Computed values

Formula	Space group	System	experimental value	Functional	Result
CuH2InO2	C2	at 4 GPa	-	r2SCAN+D4	calculated band-gap energy 0.0 eV
O2Sc2Te	I4/mmm	-	-	GGA-PBE	lowest zone-center optical phonon frequency (negative if imaginary) 49.72 1/cm
ordered Sn0.5Si0.5O2	Cmmm	biaxially strained by +2.4% in the (001) plane, cell otherwise fixed	-	GW (G₀W₀@PBE)	calculated band-gap energy 3.5 eV
Bi4O8PbSr	Amm2	-	-	r²SCAN	calculated band-gap energy 1.3 eV
NbO10Ta2V	Pm	biaxially strained by -2.4% in the (001) plane, cell otherwise fixed	-	GGA-PBE	CBM effective mass 1.46 m₀
alpha-gallium nitride	-	-	bulk modulus = 210 GPa (wurtzite, 300 K, adiabatic, from the measured elastic constants)	r²SCAN	bulk modulus K 197 GPa
GeSiSn	P3m1	uniaxial strain ∥ [11-20]: -3%	-	r²SCAN	unit-cell edge length a 4.169 Å; c-axis lattice parameter 10.29 Å; density 4.802 g/cm³; average nearest-neighbor distance 2.500 Å; shortest Ge nearest-neighbour distance 2.407 Å; longest Ge bond length in the first coordination shell 2.633 Å
2H-indium arsenide	-	(11-20) biaxial strain, ε = -1%	-	GGA-PBEsol	lattice strain perpendicular to the (11-20) planes 0.838 %
MgCuSn	F-43m	-	volume = 20.09 Å³/atom (diffraction)	GGA-PBE	volume per atom 20 Å³ per atom
Ge2HfO6Zr	Pmm2	-	-	r²SCAN	CBM effective mass 0.50 m₀
Ge5Pb	P21	biaxially strained by +2% in the (001) plane, cell otherwise fixed	-	SevenNet-l3i5 (machine-learned potential)	strain energy per atom 5.884 meV per atom; average of the two in-plane principal stresses (tension taken as positive) 1.581 GPa
C4Ge2Pb3Sn3	P3m1	-	-	r2SCAN+rVV10	volume per atom 21 Å³ per atom